First-principles data

formula & space group & system & experiment & method & remark & result \\
\hline
Ta$_{3}$S & P4/nmm & - & - & r²SCAN & - & net magnetization 0.0 Bohr magnetons per atom \\
Tl$_{15}$Na$_{4}$Te$_{20}$ & C2 & - & - & r2SCAN+rVV10 & - & net magnetization 0.0 Bohr magnetons per atom \\
Pt$_{2}$BaRa$_{3}$ & P$\bar{3}$m1 & - & - & r²SCAN & - & formation energy -0.7 eV/atom \\
AlIr$_{2}$Mg & Fm$\bar{3}$m & no spin & - & r²SCAN & - & average volume per atom 14 A^3/atom \\
Ag$_{2}$Tl$_{2}$SiSe$_{4}$ & Ibam & - & - & r²SCAN & - & theoretical density 6.73 g/cm³; E$_{compound}$ − E$_{competing}$ phases -4 meV atom⁻¹; atomization energy per atom 3.18 eV/atom \\
CuNdOTe & P4/nmm & - & band gap = 2.26 eV (293 K, optical absorption edge) & HSE & 4f levels left out & theoretical band gap E$_{g}$ 2.2 eV \\
Y2Se3 & Pnma & - & Y2Se3 (Fddd): density = 5.13 g/cm³ & r2SCAN+rVV10 & - & theoretical density 5.66 g/cm³; E$_{compound}$ − E$_{competing}$ phases -67 meV atom⁻¹; atomization energy per atom 5.55 eV/atom \\
LaB2O4Cl & P-1 & - & - & r²SCAN & - & ε$_{inf}$ 3.26; lowest optic-mode frequency ω$_{opt}$,min 68 cm⁻¹; frequency of the highest optical mode at the Γ point (LO–TO splitting included) 1565 cm⁻¹; inverse effective dielectric constant (1/ε$_{∞}$ − 1/ε_0) 0.208 \\